First-principles data

Formula	Space group	Case	Method	Remark	Result	experiment
W	Im-3m	-	PET-MAD-S 1.6 (machine-learned potential)	-	VRH shear modulus G 125.8 GPa; Young's modulus E in the Hill approximation 319.9 GPa; elastic stiffness coefficient c11 410.2 GPa; elastic stiffness coefficient c12 145.5 GPa; elastic stiffness coefficient c44 121.5 GPa; polycrystalline Poisson's ratio ν (Hill average) 0.272	shear modulus = 151.4 GPa (single crystal, maximum over crystal directions), Young's modulus = 400 GPa (bulk), C11 = 501 GPa (bcc), C12 = 205 GPa (bcc), C44 = 151.4 GPa (single crystal), Poisson's ratio = 0.28 (bulk)
WMo₂Si₆ (001)	C222, No. 21	19.9 Å film	GGA-PBE	-	mean nearest-neighbor separation 2.535 Å; slab thickness between the outermost nuclei 17.75 Å; smallest interatomic separation 2.440 Å	-
KHg2	Imma	-	r²SCAN	-	mean atomic volume 31.7 Å³/atom	volume = 30.55 Å³/atom (diffraction)
CoAg	R-3m, No. 166	nickel replacing silver (Ni_Ag), 1 in 16	GGA-PBEsol	-	cell parameter a 2.661 Å; unit-cell parameter c 13.23 Å; avg. dopant–NN distance (12 neighbors) 2.601 Å; volume change per atom -1.490 %	-
α-MoB2	P6/mmm	(11-20) surface, 7.5 Å film	r2SCAN+SOC	-	electronic density of states near the Fermi level (within about 0.2 eV) 0.641 states/eV per atom	-
wurtzite GaAs	P63mc	(11-20) surface, 6.0 Å film	WC	-	electron affinity χ 4.43 eV	GaAs (F-43m): electron affinity = 4.07 eV (p-type)
HfTaNb₂C₄	P4mm, No. 99	neutral niobium monovacancy (V_Nb) (site 1 of 2), 32-atom cell	r2SCAN+SOC	-	electronic density of states near the Fermi level (within about 0.4 eV) 0.262 states/eV per atom	-
TiNb₂CN₂ (110)	I4mm, No. 107	4.4 Å film	GGA-PBE	-	surface formation energy 1.28 J/m2	-
Pt2GeSi	Pm	-	PET-OMat-S (machine-learned potential)	-	formation energy per atom -0.56 eV atom⁻¹	-
YScAlN₃ (100)	C2/m, No. 12	4.8 Å film	GGA-PBE	-	theoretical E_g 0.00 eV	-
Cd3ZnTeSSe2	Cm	-	LDA	-	reciprocal of the direction-averaged inverse hole effective mass 0.160 m₀; VRH shear modulus G 18.82 GPa; Young's modulus E in the Hill approximation 51.09 GPa; highest Γ-point phonon frequency of the simulation cell 276.1 1/cm; energy of mixing ΔE_mix (reference states: Cd₃ZnS₂Se₂ and Cd₃ZnTe₂Se₂, both in space group Cmm2) 10.92 meV per atom	-
GaSb	-	(110) film, about 9 Å thick, with As for the outermost Sb	PBEsol+D3	-	electron affinity χ 3.98 eV	-
In7As6Sb	I-4m2	neutral As-on-In antisite (site 4 of 4), 28-atom cell	r²SCAN	-	theoretical energy separation between the highest filled and lowest empty states 0.065 eV	-
Ge₃Si (11-20)	P3m1, No. 156	4.0 Å film, hydrogen-capped	optB88-vdW	-	IP 5.68 eV	-
LiC	Immm, No. 71	neutral native carbon interstitial (Cᵢ), 32-atom cell, C-rich	r²SCAN	doubtful: it includes the strain energy of another functional's geometry	formation energy E_f 2.07 eV	-
L12 YPt₃	Pm-3m, No. 221	nickel replacing platinum (Ni_Pt), 1 in 24	GGA-PBE	doubtful	electronic density of states near the Fermi level (within about 0.4 eV) 0.627 states/eV per atom	-
SnSi₃Ge₄	P-43m, No. 215	magnesium replacing tin (Mg_Sn), 1 in 4	GGA-PBE	doubtful: it includes the strain energy of another functional's geometry	substitutional energy 1.19 eV	-
Sn4S7Se	Pm	neutral Sn vacancy (site 3 of 4), 24-atom cell, from the pure elements	r²SCAN	doubtful: it includes the strain energy of another functional's geometry	formation energy E_f 4.46 eV	-
Li₃LaCS	P3m1, No. 156	-	HSE06@PBE	doubtful: the step to a band edge, which was taken from another method's bands, may not hold here	theoretical E_g 2.54 eV	-
Bi₃SbS₂Te₂Se₂	Cm, No. 8	-	PET-OMAD-S (machine-learned potential)	doubtful: it includes the strain energy of another functional's geometry	formation energy per atom -0.31 eV atom⁻¹	-
4H-SnS2	P63mc	sheet, 4 layers	LDA	doubtful	IP 6.69 eV	SnS2 (P-3m1): ionisation energy = 6.44 eV (single crystal, 300 K, slight surface contamination, possible band bending, XPS)
tetragonal SiS₂ (110)	-	5.7 Å film	GGA-PBEsol	-	IP 6.32 eV	-
Sn₃Ge₃N₈	R3, No. 146	-	PBE0@PBE	-	theoretical largest gap near E_F 2.116 eV; theoretical energy separation between the highest filled and lowest empty states 2.116 eV	-
Ti₃IrSi₄	Pm, No. 6	-	GGA-PBEsol	-	cell parameter a 4.896 Å; b-axis lattice constant 3.765 Å; unit-cell parameter c 6.133 Å	-